Calculated properties

Os2Ge3 (P-4c2) was studied in QSGW with the vertex, where its bandgap E_g (QSGW + vertex) equals 0.81 eV and its lowest direct QP bandgap (QSGW incl. vertex correction) equals 0.81 eV. GaAl2P3O12 (C2) was studied in QSGW with the vertex, where its bandgap E_g (QSGW + vertex) equals 10.41 eV and its lowest direct QP bandgap (QSGW incl. vertex correction) equals 10.52 eV. Within QSGW with the vertex, HfMgO3 (R3c) is found to have a bandgap E_g (QSGW + vertex) of 8.15 eV and a lowest direct QP bandgap (QSGW incl. vertex correction) of 8.15 eV. Al4B6O15 (R3) was studied in QSGW with the vertex, where its bandgap E_g (QSGW + vertex) equals 10.33 eV and its lowest direct QP bandgap (QSGW incl. vertex correction) equals 10.56 eV. Ga2BaSiSe6 (P1) was studied in QSGW with the vertex, where its bandgap E_g (QSGW + vertex) equals 3.83 eV and its lowest direct QP bandgap (QSGW incl. vertex correction) equals 3.83 eV. In the lab, Ga2BaSiSe6 (alloy, R3) shows a band gap of 2.88 eV. In the lab, Ga2BaSiSe6 (trigonal, R3) shows a band gap of 2.88 eV. Within QSGW with the vertex, LaBi5O9 (Cm) is found to have a bandgap E_g (QSGW + vertex) of 2.78 eV and a lowest direct QP bandgap (QSGW incl. vertex correction) of 2.78 eV. beta-Al2Ca3N4 was studied in QSGW with the vertex, where its bandgap E_g (QSGW + vertex) equals 5.08 eV and its lowest direct QP bandgap (QSGW incl. vertex correction) equals 5.08 eV.